Calculated properties

## In₂TeSe, freestanding sheet, +3% in-plane biaxial strain
PBEsol results
strain energy per atom: 11.80 meV atom⁻¹
mean normal membrane stress (tension positive): 1.614 N/m

## Co3Ir (space group Pmm2), +2% biaxial strain in the (001) plane
SevenNet-0 (machine-learned potential) results
strain energy per atom: 6.423 meV atom⁻¹
average in-plane normal stress (+ tensile, − compressive): 4.306 GPa

## SnTiC₂ (space group R-3m, no. 166), under 6 GPa pressure
PBEsol results
mean density of states in a window of roughly ±0.2 eV centred on EF: 0.205 states/eV per atom
⟨vF⟩: 5.197 10⁵ m/s

## BP, sheet
HSE06 results
computed bandgap: 1.35 eV

## NbCu (space group R-3m, no. 166)
PBE results
mean atomic volume: 15.5 A^3/atom

## VMoN₂ (space group P-6m2, no. 187), -1.5% equibiaxial strain in (0001)
r2SCAN results
mean density of states in a window of roughly ±0.2 eV centred on EF: 0.495 states/eV per atom
strain energy per atom: 9.379 meV atom⁻¹
average in-plane normal stress (+ tensile, − compressive): -10.80 GPa

## GaInPSb (space group Pmm2), -2% biaxial strain in the (001) plane
PBE results
strain energy per atom: 6.022 meV atom⁻¹
average in-plane normal stress (+ tensile, − compressive): -1.723 GPa

## PdNi (space group R-3m, no. 166)
PBE results
mean density of states in a window of roughly ±0.2 eV centred on EF: 1.625 states/eV per atom
⟨vF⟩: 2.797 10⁵ m/s
electron spin polarization in an energy window around EF: -77.76 %
maximum atom-resolved spin moment: 0.803 μB

## ReAu₂Cl₆ (space group R-3, no. 148)
rVV10 results
remark: not the ground state
density: 6.198 g/cm³
mean nearest-neighbour distance: 2.423 angstrom
unit-cell edge length a: 6.519 angstrom
c: 17.31 angstrom
average nearest-neighbor distance at the 3-coordinate Au site: 2.520 angstrom

## SrFe₂TiO₆ (space group R3, no. 146)
HSE06 results
computed direct gap Eg,dir: 3.255 eV
maximum atom-resolved spin moment: 4.109 μB

## Ge₃SiO₈ (space group C2, no. 5), +1% equibiaxial strain in (001)
r2SCAN results
hole conductivity effective mass (directional harmonic mean): 2.762 mₑ
strain energy per atom: 0.074 meV atom⁻¹
average in-plane normal stress (+ tensile, − compressive): 0.469 GPa

## SnPbCl₄ (space group P2/m, no. 10)
r2SCAN results
remark: doubtful: it includes the strain energy of another functional's geometry
enthalpy of formation: -1.19 eV per atom

## Cs₂PbO₃ (space group Cmc2₁, no. 36)
PBE results
computed direct gap Eg,dir: 1.502 eV

## nickelous oxide (space group P4₂/mmc, no. 131), uniaxial strain ∥ [100]: +1%
LDA results
strain energy per atom: 0.687 meV atom⁻¹
σ_uniaxial (tensile > 0): 2.387 GPa

## NaSbTe₂ (space group R-3m, no. 166), +3.6% strain along [0001], no Poisson relaxation
PBEsol results
electron effective mass: 0.13 mₑ

## RhCo (space group R-3m, no. 166), uniaxial strain ∥ [0001]: +0.8%
PBEsol results
remark: doubtful
net magnetization: 1.06 μ_B/atom

## Cu₂GaAlO₄ (space group P-3m1, no. 164), uniaxial strain ∥ [11-20]: -0.5%
revTPSS results
remark: doubtful
hole conductivity effective mass (directional harmonic mean): 3.305 mₑ

## Zr₂V₂WRe (space group C2/m, no. 12)
PBEsol results
bulk modulus B: 203 GPa

## Pb4MnS2Te3 (space group C2/m), +1% biaxial strain in the (001) plane
PBEsol results
d_max from Mn to its first coordination shell: 3.101 angstrom
out-of-plane strain normal to (001): -0.554 %

## Ta₂MoC₃ (space group C2/m, no. 12), uniaxial strain ∥ [001]: -0.75%
r2SCAN results
unit-cell edge length a: 13.68 angstrom
cell parameter along the b axis: 3.151 angstrom
c: 6.216 angstrom
density: 12.56 g/cm³
mean nearest-neighbour distance: 2.200 angstrom
shortest Ta–X distance (X in the first shell): 2.187 angstrom

## Ga₂NP (space group Pm, no. 6), +1% equibiaxial strain in (100)
PBEsol results
unit-cell edge length a: 6.034 angstrom
cell parameter along the b axis: 3.541 angstrom
c: 11.71 angstrom
density: 4.897 g/cm³
mean nearest-neighbour distance: 2.084 angstrom
shortest N–X distance (X in the first shell): 1.956 angstrom

## 2H-CuInO2 (space group P63/mmc), -1.6% biaxial strain in the (11-20) plane
PBEsol results
unit-cell edge length a: 3.286 angstrom
c: 11.35 angstrom
density: 6.475 g/cm³
mean nearest-neighbour distance: 1.893 angstrom
shortest In–X distance (X in the first shell): 2.156 angstrom
d_max from In to its first coordination shell: 2.183 angstrom

## TeSe₂ (space group P4₃2₁2, no. 96), +2% equibiaxial strain in (110)
HSE03 results
remark: doubtful: the step to a band edge, which was taken from another method's bands, may not hold here
computed bandgap: 1.05 eV

## Nb3Sb (space group Pm-3n)
SevenNet-l3i5 (machine-learned potential) results
mean atomic volume: 18.7 A^3/atom
experiment: volume 18.24 Å³/atom (diffraction)

## silver tantalate (space group R-3c, no. 167), uniaxial strain ∥ [1-100]: +1.5%
PBEsol results
mean ε_trans: -0.509 %

## SiO2 (space group Ima2), +1.6% biaxial strain in the (001) plane, other dimensions held
PBE results
electron effective mass: 1.05 mₑ
experiment: SiO2 (amorphous): electron mass 0.5 m_e (film, tunnelling effective mass, thermally grown thin oxide, Fowler-Nordheim tunnelling)

## hafnium(IV) silicate (space group F-43m, no. 216)
PBE results
enthalpy of formation: -3.09 eV per atom
experiment: HfSiO4 (hafnon (zircon structure), I41/amd): formation enthalpy -2050.6 kJ/mol (298 K, drop solution calorimetry)

## In₃Sb (space group Pmm2, no. 25), -1.2% equibiaxial strain in (100)
LDA results
mean atomic volume: 24.9 A^3/atom

## InAlN₂ (space group P3m1, no. 156), +0.5% equibiaxial strain in (0001)
PET-OMAD-S (machine-learned potential) results
strain energy per atom: 0.672 meV atom⁻¹
average in-plane normal stress (+ tensile, − compressive): 1.611 GPa

## MgZnSe₂ (space group Cm, no. 8)
PBEsol results
average nearest-neighbor distance at the 4-coordinate Se site: 2.508 angstrom

## Er₂Ni₂₁B₆ (space group Fm-3m, no. 225)
PBE results
unit-cell edge length a: 10.64 angstrom
experiment: a = 10.64 Å (298 K)

## rhombohedral Sb (space group R-3m), at 6 GPa
r2SCAN results
computed bandgap: 0.00 eV
experiment: Sb (amorphous) at ambient pressure: band gap 0.1 eV